Simulation summary

Within PBEsol+DMFT, MnPd3Zn4 [P4/mmm] (-1% biaxial strain in the (001) plane) is found to have a maximum long-time d-shell magnetic moment in the paramagnetic phase of 2.856 μB and a maximum short-time (τ = 0) d-shell moment of 3.118 μB.

Within PBEsol, Pt₂Si₃ [P3̄m1] is found to have a ΔH_f of -0.37 eV/atom.

Within r²SCAN, HfSi₄Ti₂W [Pmm2] (at 3 GPa) is found to have an a-axis length of 3.042 angstrom, a unit cell dimension b of 8.166 angstrom, a lattice parameter c of 4.879 angstrom, a mass density of 7.815 g/cc, an average nearest-neighbour interatomic distance of 2.611 angstrom and a minimum first-shell coordination distance d_min of Ti of 2.574 angstrom.

CaLaCo4Ge4 [P4/mmm] was studied in r²SCAN, where its density of states within about 0.2 eV of the Fermi energy equals 0.600 states/eV per atom, its G_VRH equals 68.59 GPa, its Young's modulus (Voigt–Reuss–Hill average) equals 170.5 GPa, its elastic stiffness c11 equals 212.1 GPa, its elastic stiffness c12 equals 64.81 GPa and its elastic stiffness c13 equals 78.78 GPa.

Within rev-vdW-DF2, Re₃S₆Se₄W₂ [Cm] is found to have a density of states within about 0.4 eV of the Fermi energy of 0.352 states/eV per atom.

OTa [P4/nmm] was studied in OFR2, where its cell volume per atom equals 11.3 Å^3/atom. In experiments on OTa (Fm-3m), the volume is 10.50 Å³/atom (diffraction).

Within HISS, F₆MgZr [P4/mmm] (P4/mmm order with 67% unlike pairs) (remark: doubtful: it includes the strain energy of another functional's geometry) is found to have a ΔE vs. Fm3̄m order of 88.60 meV per atom.

Within PBEsol, Al₃IrTa₂ [P6₃/mmc] (at 8 GPa) is found to have a density of states within about 0.4 eV of the Fermi energy of 0.503 states/eV per atom.

NbV₅ [P3̄m1] (+2% uniaxial strain along [0001], other dimensions held) was studied in LDA+SOC, where its density of states within about 0.2 eV of the Fermi energy equals 1.746 states/eV per atom.

Within TPSS, Ir₆ScV [P4/mmm] (+2.25% shear strain between [100] and [001]) is found to have a theoretical VBM–CBM gap of 0.00 eV.

BBi₂Pd₆ [Fm3̄m] was studied in r²SCAN, where its a-axis length equals 8.425 angstrom, its mass density equals 11.86 g/cc and its average nearest-neighbour interatomic distance equals 2.308 angstrom.

GeHfRu [P6̄m2] was studied in PBEsol, where its elastic stiffness c13 equals 95.27 GPa, its elastic stiffness c33 equals 276.9 GPa, its elastic stiffness c44 equals 49.13 GPa, its ν_H equals 0.367, its polycrystalline longitudinal sound velocity equals 4.685 km s⁻¹ and its shear sound speed (polycrystalline) equals 2.150 km s⁻¹.

Within r²SCAN, AgPd₄Re [Pmmm] is found to have a theoretical VBM–CBM gap of 0.00 eV.

Within r²SCAN, LaO₃Y [R3̄] (at 9 GPa) is found to have a cell volume per atom of 14.9 Å^3/atom.

Cd7Cu [Cmmm] was studied in PBEsol, where its min. optical phonon freq. at Γ (imag. as negative) equals 34.90 cm⁻¹.

InSb₃Te₆ [R3̄m] (R-3m order with 0% unlike pairs) was studied in r2SCAN+D3(BJ), where its theoretical VBM–CBM gap equals 0.00 eV.

Within PBEsol, ordered YP₀.₂As₀.₈ [Immm] is found to have a ΔH_f of -1.60 eV/atom.

D022 Al₃Ta [I4/mmm] was studied in r²SCAN, where its ΔH_f equals -0.37 eV/atom. In the lab, it shows a formation enthalpy of -0.283 eV/atom (298 K).

Within optPBE-vdW, Al₃Cu₂Ni [P4/mmm] is found to have a compression modulus of 122 GPa.

Within SOGGA11, Ce₂Pt₄Sn₃Zn [P4̄m2] (-2.25% biaxial strain in the (110) plane, other dimensions held) is found to have a net magnetic moment μ of 0.12 μB per atom.

Within SCAN, NiSi₄Zr₄ [C2/m] (remark: doubtful: it includes the strain energy of another functional's geometry) is found to have a ΔH_f of -0.96 eV/atom.

GeMnO₂ [Cmc2₁] (-1% biaxial strain in the (010) plane) was studied in r2SCAN+rVV10 (remark: doubtful), where its directionally averaged hole effective mass (harmonic mean) equals 1.901 m₀.

Co₃Ni₂Rh [Amm2] (-1.2% biaxial strain in the (001) plane) was studied in MACE-MPA-0 (machine-learned potential), where its cell volume per atom equals 11.4 Å^3/atom.

Within r²SCAN, o-HfO₂ [Pca2₁] (-2.25% uniaxial strain along [001], other dimensions held) is found to have a m_e* of 1.74 m₀.